{"formula": "Hg₃CdTe₄", "sg": "P4̄3m", "xc": "hybrid DFT (HSE06)", "calculated minimum direct band gap [eV]": 0.27, "calculated band gap with SOC [eV]": 0.00}
{"formula": "FeCo₈Ni₂₃", "sg": "P4/mmm", "xc": "DFT (r2SCAN)", "density [g/cm^3]": 9.11, "decomposition energy ΔE_d (compound minus competing phases) [meV/atom]": 35, "cohesive energy [eV per atom]": 4.67, "Fermi-level density of states [per eV per atom]": 1.13}
{"formula": "Na₂PbIn₂O₆", "sg": "C2/m", "xc": "DFT (r2SCAN)", "bulk modulus B_0 [GPa]": 78}
{"formula": "ZnAlAsSe", "sg": "R3m", "case": "Fe on Al's site", "xc": "the study of a defect (r²SCAN, against HSE06's band edges)", "ΔH_f of the defect at E_F = E_VBM + E_g/2 in its most favorable growth limit [eV]": 0.99}
{"formula": "NaNi₅Ge₃(001) slab", "sg": "Cmcm", "xc": "RPBE", "RPBE ΔE_ads(*H) [eV]": -0.56, "RPBE ΔE_ads(*S) [eV]": -1.92, "DFT-RPBE ΔΔE_ads(H − S) [eV]": 1.36}
{"formula": "Al₄SnO₇", "sg": "Pmn2₁", "case": "hydrogen interstitial defect", "xc": "derived from the study of a defect (r²SCAN, against HSE06's band edges), and from the study of self-trapping (r²SCAN, with the carrier's self-interaction removed)", "ΔE for replacing h⁺ with H⁺ [eV]": -0.64}
{"formula": "Cu2ZnSiTeSe3", "sg": "P1", "case": "elements: metals", "xc": "r²SCAN+rVV10", "minimum anti-site pair energy [eV]": 0.22}
{"formula": "Y3CoO6", "sg": "Cmc21", "xc": "r²SCAN+rVV10", "ΔE_f [eV per atom]": -3.25}
{"formula": "RbIr₂Sb₂", "sg": "I4/mmm", "case": "boron interstitial defect", "xc": "r²SCAN+rVV10", "relaxation volume Ω_rel of an interstitial boron atom [Å³]": 19.7, "net spin moment change of the simulation cell after inserting one boron atom [Bohr magnetons]": 0.00}
{"formula": "Ni₅B₂", "sg": "C2/c", "xc": "DFT-PBEsol", "G [GPa]": 86, "tensile modulus [GPa]": 233}
{"formula": "chalcopyrite LiGaSe₂", "xc": "hybrid DFT (HSE06)", "calculated minimum direct band gap [eV]": 3.17, "calculated band gap with SOC [eV]": 3.07, "lab value": "band gap 3.4 eV (powder, optical band gap)"}
{"formula": "Cd₃Te₂Se", "sg": "Cc", "xc": "HSE06 with spin-orbit coupling", "relative weight of the Rashba component in the HSE06 conduction-band-edge spin texture [%]": 0.00, "valley splitting at the valence band maximum (HSE06) [meV]": 0.000, "difference between the minimum direct gap and the fundamental gap (HSE06+SOC) [eV]": 0.00}
{"formula": "V₂WMo(211) slab", "sg": "F4̄3m", "xc": "DFT (r2SCAN)", "γ_surf [J m-2]": 3.31}
{"formula": "Sc₃Si₆N₁₁", "sg": "P4bm", "xc": "hybrid DFT (HSE06)", "calculated minimum direct band gap [eV]": 3.87}
{"formula": "Ca₂Ga₂Se₂S₃", "sg": "P3̄m1", "xc": "hybrid DFT (HSE06)", "ΔE_f [eV per atom]": -1.43}
{"formula": "Pd₇B₃", "sg": "P6₃mc", "xc": "DFT (r2SCAN)", "G [GPa]": 56, "tensile modulus [GPa]": 152}
{"formula": "NiGeO2", "sg": "P21/c", "xc": "r²SCAN+U", "largest site-resolved magnetic moment [Bohr magnetons]": 1.66, "spontaneous magnetization [T]": 0.00, "magnetic energy difference ΔE = E_other − E_FM (lowest-energy other order) [meV per magnetic atom]": -1}
{"formula": "Fe₁₃Ir₃", "sg": "P4/mmm", "xc": "DFT (r2SCAN)", "G [GPa]": 93, "tensile modulus [GPa]": 242}
{"formula": "La₃N₂(101̄2) slab", "sg": "P3̄m1", "xc": "r²SCAN+rVV10", "γ_surf [J m-2]": 0.81}
{"formula": "Ba₃Ge₂Se₇", "sg": "P2₁/c", "xc": "hybrid DFT (HSE06)", "calculated minimum direct band gap [eV]": 2.68, "calculated band gap with SOC [eV]": 2.53}
{"formula": "Li₂SrCoO₄(110) slab", "sg": "I4̄2m", "xc": "DFT (r2SCAN)", "remark": "may be polar", "γ_surf [J m-2]": 1.04}
{"formula": "Fe₅B₃", "sg": "I4/mcm", "xc": "DFT (r2SCAN)", "density [g/cm^3]": 7.22, "decomposition energy ΔE_d (compound minus competing phases) [meV/atom]": 12, "cohesive energy [eV per atom]": 5.48, "Fermi-level density of states [per eV per atom]": 0.46}
{"formula": "InSiSe₃", "sg": "P3̄1m", "xc": "HSE06+D3", "net spin moment [μB/atom]": 0.00}
{"formula": "Ti₃Ni₇", "sg": "C2/m", "xc": "OFR2", "net spin moment [μB/atom]": 0.00}